Computed values

CuCd$_3$ (space group Pmm2, no. 25); PET-OMAD-S (machine-learned potential); shear modulus (Hill average) 34.53 GPa; Young's modulus (Hill average) 91.15 GPa; Poisson's ratio (Hill average) 0.320; longitudinal speed of sound in a polycrystal 3.729 km/s; transverse speed of sound in a polycrystal 1.920 km/s; elastic Debye temperature 245.3 K
Sn$_3$PbSeS$_3$ (space group Amm2, no. 38); PET-OMat-S (machine-learned potential) (remark: doubtful: the cell and its end members may not have kept one structure); energy of mixing from PbSn3Se4 and PbSn3S4 in the Cmmm structure 3.897 meV/atom
B$_2$NP (space group Pmn2$_1$, no. 31), shear strain of +5.4% between the [100] and [010] directions; HSE06; computed smallest direct gap 1.545 eV
ZnMg (space group Cmmm, no. 65); LDA; computed band gap 0.0 eV [measured: ZnMg (phase not stated): band gap 0 eV (metallic, no gap)]
Hg$_3$STe$_2$ (space group Imm2, no. 44); PBEsol; bulk modulus 46 GPa
Al$_2$Er (space group P6/mmm, no. 191); HSE06; magnetic moment 1.0 μB/atom [measured: Al2Er (Fd-3m): saturation moment per atom 2.567 μB (single crystal, 2 K, SQUID magnetometry at 7 T along the easy axis [111])]
Ir$_3$Fe (space group P6$_3$/mmc, no. 194); PET-OMat-S (machine-learned potential) (remark: not the ground state); formation energy 0.0 eV/atom
Zr$_2$N$_2$S (space group I4/mmm, no. 139); HSE06; computed smallest direct gap 2.108 eV
Sr$_5$Sb$_2$OTe (space group P4/mmm, no. 123); r2SCAN+rVV10; computed smallest direct gap 1.222 eV
CuSr$_2$Si (space group R3m, no. 160); PBEsol (remark: doubtful); mean Fermi velocity 2.729 10⁵ m/s
Ga5AlP2As4 (space group R3), +1.2% uniaxial strain along [1-100]; SevenNet-0 (machine-learned potential) (remark: without LO-TO splitting); highest zone-center phonon 364 cm-1
ε-MoO$_3$; TASK; computed smallest direct gap 3.514 eV [measured: MoO3 (orthorhombic alpha-MoO3, Pnma): smallest direct gap 3.2 eV (nanostructure, diffuse reflectance spectroscopy)]
Hf3ScCo2 (space group Fmm2); optB88-vdW; computed band gap 0.0 eV
Pb3SeTe2 (space group Immm), +1% biaxial strain in the (001) plane; HSE06; longest distance from Se to its first shell of neighbours 3.242 Å; strain normal to the (001) plane -0.688 %
TaSiGe (space group P3$_2$12, no. 153); r²SCAN; lowest optical phonon at the zone centre (negative if imaginary) 94.89 cm⁻¹
AuKBr$_2$ (space group P6$_3$/mmc, no. 194); r²SCAN; formation energy -1.1 eV/atom
infinite-layer CuCaO$_2$, biaxially strained by +3% in the (100) plane; HSE06; lowest optical phonon at the zone centre (negative if imaginary) 102.3 cm⁻¹
AlAuTe$_2$ (space group I$\bar{4}$2d, no. 122); PET-OMat-S (machine-learned potential) (remark: without LO-TO splitting); highest zone-center phonon 292 cm-1
SrRaO$_2$ (space group R$\bar{3}$m, no. 166); PBEsol; mean electronic relative permittivity 4.220; long-wavelength refractive index (mean over directions) 2.054; birefringence (extraordinary less ordinary index) -0.006
Ag2ZnSiS4 (space group Pc), -3% uniaxial strain along [001], other dimensions held; r²SCAN; energy relative to the unstrained cell 5.535 meV/atom; uniaxial stress, positive in tension -2.845 GPa
AlSr$_2$AsO$_6$ (space group Fm$\bar{3}$m, no. 225); HSE06; bulk modulus 188 GPa
Pt$_4$GeSi (space group P4/mmm, no. 123); HISS; lowest optical phonon at the zone centre (negative if imaginary) 74.05 cm⁻¹
beta-TeO$_3$, biaxially strained by -2% in the (0001) plane; LDA; volume 11 Å³/atom [measured: unstrained TeO3 (R-3c): volume 11.27 Å³/atom (diffraction)]
Cr2TiNbHf2N6 (space group C2); HSE06; volume 10 Å³/atom